Calculated properties

Y2TlCsTe4 [P63/mmc] by HSE06 -> calculated smallest direct gap 2.38 eV
CsNiCl3 (caesium nickel chloride) [P63/mmc] by HSE06 -> calculated smallest direct gap 4.53 eV, density 3.54 g/cc [experiment: optical gap 3.51 eV (powder, diffuse reflectance)]
Sr2NF (strontium nitride fluoride) [Fd-3m] by HSEsol -> calculated smallest direct gap 2.49 eV, density 4.73 g/cc, formation energy ΔE_cp relative to the most competing phases -44 meV atom⁻¹
BAsO3 [Pbcm] by r2SCAN -> calculated smallest direct gap 3.60 eV
ZrOSe [P213] by HSE06 -> calculated smallest direct gap 3.62 eV
K2Na13Bi5 [Immm] by HSE06 -> calculated smallest direct gap 0.30 eV
Ag3SrBa2P3 [P-6m2] by HSEsol -> calculated smallest direct gap 1.04 eV, density 5.88 g/cc, formation energy ΔE_cp relative to the most competing phases 18 meV atom⁻¹
Na3Fe4O8 [P1] by r2SCAN+rVV10 -> calculated smallest direct gap 0.63 eV
LaMg3P3 [P-31m] by HSE06 -> calculated smallest direct gap 1.92 eV
CuV2O6 (copper(II) metavanadate) [P-1] by HSE06 -> calculated smallest direct gap 3.73 eV
HgIn2Te4 [I-42m] by HSE06 -> calculated smallest direct gap 1.18 eV [experiment: band gap 0.9 eV (defect stannite, single crystal, 300 K, direct, E perpendicular to c, electroreflectance)]
GaRhRuGe2 [Pcca] by HSE06 -> calculated smallest direct gap 0.36 eV
Al5Bi2Se8Br5 [P3m1] by HSE06 -> calculated smallest direct gap 0.77 eV
CrNaKO4 [P-3] by r2SCAN -> calculated smallest direct gap 3.51 eV
AgIO4 (silver(I) periodate) [I-42m] by HSE06 -> calculated smallest direct gap 2.30 eV
MnCuNaO4 [Imma] by r2SCAN+U -> calculated smallest direct gap 0.60 eV